According to HISS, Gd_Pb in clausthalite (lead(II) selenide) (1-in-16 replacement) has a calculated largest gap near E_F of 0.884 eV and a calculated energy separation between the highest filled and lowest empty states of 0.000 eV. Measurements on undoped PbSe (Fm-3m) find a band gap of 0.27 eV (powder, diffuse reflectance).
According to GGA-PBEsol, Ga1 Mg4 Pb1 [P4/mmm] has an elastic stiffness coefficient c33 of 71.34 GPa, an elastic stiffness coefficient c44 of 26.29 GPa, a Voigt-Reuss-Hill Poisson ratio ν_VRH of 0.256, a polycrystalline longitudinal sound velocity of 4.158 km/s, a transverse wave speed c_T in a polycrystalline solid of 2.380 km/s and a Debye temperature derived from elastic moduli of 271.6 K.
At the DFT-LDA level, F4 Tl2 Zn1 (100) [I4/mmm] (10.3 Å thick film) shows an electron affinity χ of 3.27 eV.
According to HSE, the (11-20) surface of KCaSbI6 [P312] (15.7 Å film) has a calculated E_g^dir of 3.021 eV.
At the MS0 level, HfMo2O8 [P-3m1] shows an effective mass of electrons of 0.91 m_e.
At the SevenNet-0 (machine-learned potential) level, Au1 Ni1 Pd2 (10-10) [R-3m] (4.0 Å thick film) shows a surface energy γ of 1.28 J/m2.
At the GGA-PBEsol level, S_Se (site 1 of 2) in Cu1 Pd3 Se6 [R3] (1-in-24 replacement) shows an electronic DOS in a window of about ±0.4 eV centered on the Fermi energy of 0.434 states/eV per atom.
At the N12 level, Cu_Zn (site 1 of 2) in ordered Cd₀.₄Zn₀.₆O [Imm2] (1-in-9 replacement) shows a calculated energy separation between the highest filled and lowest empty states of 0.021 eV.
According to r2SCAN+SOC, Cu1 Hf1 Pd2 (100) [I4/mmm] (5.9 Å thick film) has an electronic DOS in a window of about ±0.2 eV centered on the Fermi energy of 0.961 states/eV per atom.
At the GGA-PBEsol level, Ir_Rh⁰ in Ir1 Rh6 Sc1 [Fm-3m] (cell size N_atoms = 32) shows an electronic DOS in a window of about ±0.4 eV centered on the Fermi energy of 0.887 states/eV per atom.
At the HSE level, anti-Ruddlesden–Popper Ca₄Bi₂O shows a calculated largest gap near E_F of 1.444 eV and a calculated energy separation between the highest filled and lowest empty states of 1.444 eV.
At the HSE level, Zr2N2Te [P63/mmc] shows a calculated VBM–CBM gap of 0.00 eV.
At the r²SCAN level, S_F (4-fold site) in Cs1 F5 Pb2 [I4/mmm] (1-in-20 replacement) shows a length of lattice vector c of 14.32 Å, a mean distance between the dopant and its 2 nearest neighbours of 2.629 Å and a change in average atomic volume of 4.337 %.
At the DFT-LDA level, Cu2 Mn1 Zn2 Zr1 [Imm2] shows a transverse wave speed c_T in a polycrystalline solid of 2.947 km/s and a Debye temperature derived from elastic moduli of 412.6 K.
According to r2SCAN+SOC, BiInSe3 [Pnma] (remark: doubtful: it includes the strain energy of another functional's geometry) has a formation energy from the elements of -0.50 eV per atom.
According to r2SCANh, Ag2CdI4 [I-42m] has a calculated VBM–CBM gap of 2.93 eV.
According to PET-MAD-S 1.6 (machine-learned potential), Ni2 Ti3 (110) [P4/mmm] (4.2 Å thick film) has a surface energy γ of 1.81 J/m2.
At the r2SCAN+D3(BJ) level, a two-dimensional (2D) nanosheet of Pt1 Se4 Te1 [P-1] (3 monolayers) shows a directionally averaged hole effective mass (harmonic mean) of 0.477 m_e.
According to optPBE-vdW, the (100) surface of SrCuIn3 [I4mm] (4.5 Å film) (remark: doubtful: it includes the strain energy of another functional's geometry) has a surface energy γ of 0.74 J/m2.
At the r2SCAN+D3(BJ) level, At6 Cs2 Po1 [Fm-3m] shows an effective mass of electrons of 0.23 m_e.
At the rev-vdW-DF2 level, Pt1 Rh1 Y1 [Imma] shows an electronic DOS in a window of about ±0.4 eV centered on the Fermi energy of 0.754 states/eV per atom.
According to r²SCAN, v_Pd⁰ in Mg5 Pd1 [P4/mmm] (cell size N_atoms = 24) has an electronic DOS in a window of about ±0.4 eV centered on the Fermi energy of 0.355 states/eV per atom.
According to GGA-PBEsol, v_Ag⁰ (next to 10 Ag and 2 Sn) in Ag7 Sn1 [Fm-3m] (supercell of 32 atoms, under silver-rich conditions) has a formation enthalpy of 0.82 eV.
At the r²SCAN level, a two-dimensional (2D) nanosheet of Al1 Ga1 Se3 shows a calculated largest gap near E_F of 2.100 eV and a calculated energy separation between the highest filled and lowest empty states of 2.100 eV.